MoS$_{2}$, free-standing 2D crystal, keeping the VS$_{2}$ lattice; LDA; workfunction: 5.28 eV
rhombohedral ordered CdHf$_{0.5}$Ti$_{0.5}$O$_{3}$ (space group R3, rhombohedral); MACE-MPA-0 (machine-learned potential); formation energy: -2.50 eV per atom
WMo2ReS8 (space group No. 25), under uniaxial strain of +1.5% in the [001] direction, other dimensions fixed; optB88-vdW; N(E) within ~0.4 eV of E$_{F}$: 0.247 states/eV per atom; ΔE vs. the undeformed cell: 2.316 meV atom⁻¹; uniaxial tensile stress (negative in compression): 2.620 GPa
anatase-type ZrO$_{2}$ (space group I4$_{1}$/amd, tetragonal), +0.5% uniaxial deformation along [001]; GGA-PBEsol; mean atomic volume: 14.2 Å^3/atom; vs lab value: unstrained ZrO2 (P21/c): volume 11.73 Å³/atom (298 K, diffraction)
C15 NbCo$_{2}$; GGA-PBE; N(E) within ~0.2 eV of E$_{F}$: 1.636 states/eV per atom; largest atomic spin magnetic moment: 0.027 μ_B; spin polarization ratio near the Fermi energy: -3.93 %
cubic BaHF (space group F$\bar{4}$3m, cubic); r²SCAN; calculated bandgap: 4.07 eV
YCl3, sheet, on the lattice of InCl3; PW91; CBM depth below vacuum: 3.64 eV
tetragonal CuZrWO$_{6}$ (space group P4$_{2}$nm, tetragonal); HSE (remark: doubtful: the step to a band edge, which was taken from another method's bands, may not hold here); calculated bandgap: 2.74 eV
InTe-II, under 1 GPa; GGA-PBEsol; N(E) within ~0.2 eV of E$_{F}$: 0.438 states/eV per atom
vacancy-ordered double perovskite Cs$_{2}$SnBr$_{6}$; GGA-PBEsol; Voigt–Reuss–Hill shear modulus: 6.14 GPa; Hill-averaged Young's modulus: 15.54 GPa; elastic modulus C$_{11}$: 16.89 GPa; elastic modulus C$_{12}$: 8.15 GPa; elastic modulus C$_{44}$: 7.71 GPa
hexagonal Ca$_{2}$H$_{3}$AsO$_{6}$ (space group P$\bar{6}$2m, hexagonal); SevenNet-0 (machine-learned potential) (remark: without LO-TO splitting); maximum zone-center phonon frequency (no LO-TO splitting): 3759 cm-1
rhombohedral Nd$_{2}$Li$_{3}$Ag (space group R$\bar{3}$m, rhombohedral), +2% uniaxial deformation along [0001]; GGA-PBEsol; mean atomic volume: 22.3 Å^3/atom